DFT (PBEsol) gives SrSe7O15 (space group Pm) (compare: mixture) a PBEsol equilibrium volume of 16.05 Å³/atom and a PBEsol formation energy of -0.976 eV/atom. DFT (PBE) gives Zr3Fe3Ga2Si (space group No. 189) (NSP calculation) a ρ of 7.28 g/cm3, a cohesion energy of 5.28 eV/atom and a N(EF) of 0.73 per eV per atom. PBEsol+U+V (U and V by linear response) predicts that CoFeO(PO4) (space group No. 15) (element: Co) has a PBEsol+U+V max. site moment of 3.90 μ_B. r2SCAN meta-GGA gives YTiCoSn (space group No. 216) a net magnetization of 0.47 Bohr magnetons per atom. r2SCAN meta-GGA predicts that Sc4AlAs (space group No. 97) has a formation enthalpy of -0.62 eV/atom. r²SCAN+rVV10 predicts that CdHfS3 (space group No. 148) has a ρ of 5.91 g/cm3, a decomposition energy ΔEd (compound minus competing phases) of 37 meV atom⁻¹ and a cohesion energy of 4.81 eV/atom. r2SCAN meta-GGA predicts that Rb2CuFeS4 (space group Fddd) has a maximum atomic magnetic moment μ_max of 2.76 μ_B, a magnetisation μ0M of 0.17 T, an absolute spin polarisation at the Fermi level of 100 % and a magnetic energy difference ΔE = E_other − EFM (lowest-energy other order) of 30 meV per magnetic atom. r2SCAN meta-GGA predicts that Ba7Ir4 (space group No. 217) has a maximum atomic magnetic moment μ_max of 0.10 μ_B, a magnetisation μ0M of 0.02 T, an absolute spin polarisation at the Fermi level of 30 % and a magnetic energy difference ΔE = E_other − EFM (lowest-energy other order) of 1 meV per magnetic atom. r²SCAN+U gives Y2MnFeO6 (space group No. 14) a ρ of 5.64 g/cm3 and a decomposition energy ΔEd (compound minus competing phases) of 8 meV atom⁻¹. PET-OMAD, quasi-harmonic to first order (on a structure that the potential relaxed and DFT didn't) predicts that ScAl(BO3)2 (space group No. 148) has an average linear thermal expansion coefficient at room temperature (machine-learning potential) of 4.6 ppm/°C, an average linear CTE (300–1000 K, MLIP) of 6.2 ppm/°C, a MLIP-predicted mode-averaged Gruneisen parameter at room temperature of 0.86, an a-axis CTE at room temperature (MLIP) of 5.0 ppm/°C, a b-axis CTE at room temperature (ML potential) of 5.0 ppm/°C and a thermal expansion coefficient along the c axis at room temperature from a machine-learned potential of 3.8 ppm/°C. DFT (PBE) predicts that BiPd2O4 (space group No. 88) has a net magnetization of 0.00 Bohr magnetons per atom. r2SCAN meta-GGA gives BaY2ZnO5 (space group No. 62) a ρ of 6.14 g/cm3, a decomposition energy ΔEd (compound minus competing phases) of 1 meV atom⁻¹ and a cohesion energy of 6.05 eV/atom. r2SCAN meta-GGA gives Sb3S2Cl5 (space group No. 217) a mean atomic volume of 24.3 Å³/atom. HSE06 hybrid DFT gives PNCl2 (space group No. 33) a computed lowest direct bandgap of 5.69 eV. r2SCAN meta-GGA gives half-Heusler LiAuSb a ρ of 8.54 g/cm3, a decomposition energy ΔEd (compound minus competing phases) of -90 meV atom⁻¹, a cohesion energy of 3.02 eV/atom and a N(EF) of 0.37 per eV per atom. DFT (PBE) predicts that SrSeO3 (space group No. 14) has a mean atomic volume of 17.2 Å³/atom. Experiment gives SrSeO3 (P21/m) a volume of 15.29 Å³/atom (295 K, diffraction). r2SCAN meta-GGA gives Ta5Re3Ni4 (space group P4/mmm) a net magnetization of 0.00 Bohr magnetons per atom. DFT (PBE) predicts that LaAuO (space group No. 129) has a ρ of 9.28 g/cm3, a decomposition energy ΔEd (compound minus competing phases) of -18 meV atom⁻¹ and a cohesion energy of 5.69 eV/atom. r²SCAN linear response, Monte Carlo predicts that KCoO2 (space group No. 152) has an AFM transition temperature T_N from linear-response Jij of 588 K. r²SCAN+rVV10 gives AlP3O9 (space group P43212) (no spin) a formation enthalpy of -2.55 eV/atom. r2SCAN meta-GGA gives HfCoCuAl4 (space group No. 123) (NSP calculation) a ρ of 6.39 g/cm3, a cohesion energy of 4.62 eV/atom and a N(EF) of 0.35 per eV per atom. r2SCAN meta-GGA predicts that Mn5Au3Ga (space group No. 5) has a net magnetization of 0.00 Bohr magnetons per atom. r2SCAN meta-GGA predicts that KNaPdC2 (space group No. 11) has a bulk modulus B0 of 41 GPa. r2SCAN meta-GGA gives BaMn(CO3)2 (space group No. 167) a formation enthalpy of -2.08 eV/atom. DFT (PBE) predicts that Li5BrCl4 (space group No. 87) has a computed lowest direct bandgap of 5.87 eV. r²SCAN+rVV10 gives RbHgSbSe3 (space group No. 14) a mean atomic volume of 30.8 Å³/atom. When it is measured, the volume is 30.79 Å³/atom (diffraction). r2SCAN meta-GGA gives CsMnO2 (space group No. 122) a ρ of 4.87 g/cm3, a decomposition energy ΔEd (compound minus competing phases) of 101 meV atom⁻¹, a cohesion energy of 4.25 eV/atom and a N(EF) of 0.27 per eV per atom. r2SCAN meta-GGA predicts that RaPt2 (space group No. 227) has a net magnetization of 0.00 Bohr magnetons per atom. DD-r²SCANH with spin-orbit coupling gives cubic CsGeCl3 (space group No. 221) a computed energy gap of 1.34 eV. HSE06 hybrid DFT gives BaAgSeF (space group P4/nmm) a mean atomic volume of 22.6 Å³/atom. r²SCAN+rVV10 predicts that RbAlF4 (space group I4/mcm) has a net magnetization of 0.00 Bohr magnetons per atom. r²SCAN+U predicts that MoF3 (space group No. 65) has a mean atomic volume of 18.2 Å³/atom. Experiment gives MoF3 (Pm-3m) a volume of 14.81 Å³/atom (diffraction).